Simulation summary

Calculations on In2Au3Sb5 in R3m (on the lattice of In2Ga3Sb5) with DFT-PBEsol yield a theoretical band gap Eg of 0.00 eV.

With PBEsol+DMFT, we obtain for Sc5Nb2O12 in C2/m (-0.5% biaxial strain in the (100) plane) a maximum long-time d-shell magnetic moment in the paramagnetic phase of 0.052 Bohr magnetons, a largest unscreened (instantaneous) d-shell local moment of 1.411 Bohr magnetons and a quasi-particle mass in units of the bare band mass of 1.097.

Calculations on SrTlAlTeSe3 in No. 39 with HISS yield a theoretical minimum direct band gap of 1.303 eV.

Calculations on ordered Ga0.75Al0.25Sb0.25P0.75 in No. 6 with DFT-r2SCAN yield a lattice parameter a of 6.539 Å, a b-axis lattice constant of 3.963 Å, a lattice parameter c of 6.874 Å, a density of 4.202 g/cm^3, an average distance from each atom to its closest neighbor of 2.395 Å and a conventional-cell β of 90.01 degrees.

Calculations on Na2CdThTe4 in P2/m with DFT-r2SCAN yield a ⟨d⟩ from the Na site to its 6 NNs of 3.261 Å.

With DFT-r2SCAN, we obtain for B4P2AsSb in No. 115 an atomic volume of 13.6 Å³ per atom.

In the lab, WO3 (monoclinic, P21/c) shows a = 7.297, b = 7.528, c = 7.68 Å (powder, P21/n setting, XRD Rietveld refinement, on the paper's own axes). In the lab, unstrained WO3 (monoclinic, P21/c) shows a density of 7.2 g/cm³. With DFT-PBEsol, we obtain for monoclinic tungstia in No. 14 (+3% uniaxial strain parallel to [010]) a b-axis lattice constant of 7.736 Å, a density of 6.894 g/cm^3 and an average distance from each atom to its closest neighbor of 1.807 Å.

Calculations on Cd2Be3S3Se2 in Imm2 with evGW0@PBEsol yield a theoretical band gap Eg of 2.91 eV.

With GFN1-xTB (tight binding), we obtain for ordered GaP0.8Sb0.2 in No. 44 (+1% (100) biaxial strain) an atomic volume of 23.9 Å³ per atom.

With vdW-DF2, we obtain for TiRuFeGe in No. 216 an atomic volume of 14.1 Å³ per atom.

Calculations on CaAu2GaGe in I4mm with DFT-r2SCAN yield an atomic volume of 20.4 Å³ per atom.

Measurements on LuH2 (Fm-3m) find a volume of 10.62 Å³/atom (diffraction). Calculations on fluorite-type lutetium dihydride with r2SCAN+D3(BJ)-ATM yield an atomic volume of 10.3 Å³ per atom.

Calculations on Sc2HfMn in No. 123 with r2SCAN+SOC yield a net magnetic moment μ of 0.72 μ_B/atom.

With SevenNet-0 (machine-learned potential), we obtain for TiNbMn4 in F-43m a polycrystalline longitudinal sound velocity of 5.572 km/s, a S-wave velocity of the polycrystalline material of 1.953 km/s and a θD from the mean sound velocity of 280.8 K.

Experimentally, CdSe (P63mc) at ambient pressure has a volume of 28.05 Å³/atom (diffraction). Calculations on CdSe in Fm-3m (at 2 GPa) with DFT (LDA) yield an atomic volume of 21.0 Å³ per atom.

With HISS, we obtain for chalcopyrite zinc silicon nitride an elastic stiffness coefficient c13 of 183.6 GPa, an elastic stiffness coefficient c33 of 332.9 GPa, an elastic stiffness coefficient c44 of 200.2 GPa, a Hill-averaged Poisson ratio of 0.251, a polycrystalline longitudinal sound velocity of 9.133 km/s and a S-wave velocity of the polycrystalline material of 5.267 km/s.